DFT results

crystal  symmetry  case  lab value  method  average volume per atom [Å³ per atom]
rhombohedral BiFeO3  R3c  -1.5% uniaxial strain along [0001]  unstrained BiFeO3 (R3c): volume = 12.47 Å³/atom (295 K, diffraction)  TM  12.1